{"formula": "AgIn", "sg": "Imma", "xc": "GGA-PBEsol", "crystallographic density Dx [g cm⁻³]": 9.119, "avg. NN distance rNN [angstrom]": 2.863, "lattice parameter a [angstrom]": 3.056, "cell parameter along the b axis [angstrom]": 4.805, "mean bond length between the Ag site and its 10 nearest neighbours [angstrom]": 2.958}
{"formula": "tetragonal AGS", "xc": "r²SCAN", "crystallographic density Dx [g cm⁻³]": 4.670, "avg. NN distance rNN [angstrom]": 2.353, "lattice parameter a [angstrom]": 5.749, "cell length c [angstrom]": 10.40, "mean bond length between the S site and its 4 nearest neighbours [angstrom]": 2.420, "measured": "density 4.72 g/cm³ (chalcopyrite, X-ray), a = 5.74, c = 10.26 Å (powder XRD)"}
{"formula": "CdHfBi2", "sg": "R-3m", "xc": "GGA-PBEsol", "crystallographic density Dx [g cm⁻³]": 10.92, "avg. NN distance rNN [angstrom]": 3.181, "lattice parameter a [angstrom]": 3.290, "cell length c [angstrom]": 34.51, "mean bond length between the Hf site and its 6 nearest neighbours [angstrom]": 3.145}
{"formula": "Rh2CoPtAl4", "sg": "P4/mmm", "xc": "r²SCAN", "crystallographic density Dx [g cm⁻³]": 8.989, "avg. NN distance rNN [angstrom]": 2.544, "lattice parameter a [angstrom]": 2.985, "cell length c [angstrom]": 11.77, "mean bond length between the Rh site and its 14 nearest neighbours [angstrom]": 2.750}
{"formula": "In2AlGaN2As2", "sg": "Fmm2", "xc": "GGA-PBEsol", "crystallographic density Dx [g cm⁻³]": 5.717, "avg. NN distance rNN [angstrom]": 2.130, "lattice parameter a [angstrom]": 6.712, "cell parameter along the b axis [angstrom]": 7.870, "cell length c [angstrom]": 11.09, "mean bond length between the N site and its 4 nearest neighbours [angstrom]": 2.091}
{"formula": "BN", "sg": "P63/mmc", "case": "started as NiAs type", "xc": "rev-vdW-DF2", "crystallographic density Dx [g cm⁻³]": 3.788, "avg. NN distance rNN [angstrom]": 1.759, "lattice parameter a [angstrom]": 2.498, "cell length c [angstrom]": 4.025, "min. NN distance for B [angstrom]": 1.759, "measured": "BN (cubic (borazon), F-43m): density 3.45 g/cm³ (single crystal)"}
{"formula": "Sc2InGaS6", "sg": "Cm", "xc": "GGA-PBEsol", "crystallographic density Dx [g cm⁻³]": 3.676, "avg. NN distance rNN [angstrom]": 2.396, "lattice parameter a [angstrom]": 13.09, "cell parameter along the b axis [angstrom]": 3.747, "cell length c [angstrom]": 9.031, "lattice angle β of the conventional cell [degrees]": 107.7}
{"formula": "Co2ReGa", "sg": "Fm-3m", "xc": "GGA-PBEsol", "crystallographic density Dx [g cm⁻³]": 12.69, "avg. NN distance rNN [angstrom]": 2.514, "lattice parameter a [angstrom]": 5.806, "mean bond length between the Re site and its 8 nearest neighbours [angstrom]": 2.514}